formula & space group & system & method & remark & result & observed \\
\hline
Mn2NiPt9 & P-3m1 & +2.4% biaxial strain in the (0001) plane & PBEsol+SOC & - & N(E) within ~0.4 eV of EF 1.132 states/eV per atom; max. atomic spin moment ms 3.667 Bohr magnetons; highest atom-resolved orbital moment mL in absolute value 0.022 Bohr magnetons & - \\
Cu3PSe4 & No. 215 & - & HISS & doubtful & calculated minimum direct band gap 1.182 eV & Cu3PSe4 (Pmn21): band gap 1.35 eV (optical band gap) \\
Cd2ZnS2Te & No. 44 & - & DFT-PBEsol & - & lowest zone-center optical phonon frequency (negative if imaginary) 43.14 1/cm; isotropic average of the lattice thermal conductivity tensor at 300 K 6.263 W/mK; mean phonon thermal conductivity κph at 300 K, excluding phonon-isotope scattering 6.451 W/mK & - \\
Nb2PtAl3 & No. 156 & - & DFT-PBEsol & without LO-TO splitting & top zone-centre optical mode 351 1/cm & - \\